DFT results

DFT (r2SCAN) run on Al2O6PrSm (space group R32) (remark: 4f levels left out) finished: theoretical band gap = 4.88 eV
DFT (r2SCAN) run on half-Heusler AuSnY (space group F-43m) finished: volume = 25.0 Å³ per atom [lab value: AuSnY (P63mc): volume = 22.87 Å³/atom (diffraction)]
HSE06+TS (on r²SCAN+rVV10's structures, with its gain from restacking) run on sodium hexahydroxogermanate (space group R-3), scheme: MBD-FI, parts: layers (remark: unreliable with an alkali metal) finished: exfoliation energy in HSE06+TS = 54.0 meV/Å²
r²SCAN+U+rVV10 run on Na2Fe3O6 (space group P-1) finished: net moment = 0.00 μB per atom
DFT (r2SCAN) run on O6PdTi2 (space group P42/mnm) finished: volume = 10.5 Å³ per atom
DFT-PBEsol run on tungsten diarsenide (space group C2/m) finished: density = 11.07 g/cm³, energy above competing phases = -20 meV/atom, states at Fermi level = 0.38 per eV per atom
r²SCAN+U+rVV10 run on Fe4B6O13 (space group I-42m) finished: net moment = 0.00 μB per atom
DFT (r2SCAN) run on HfPb2Pd5 (space group I4/mmm) finished: volume = 20.2 Å³ per atom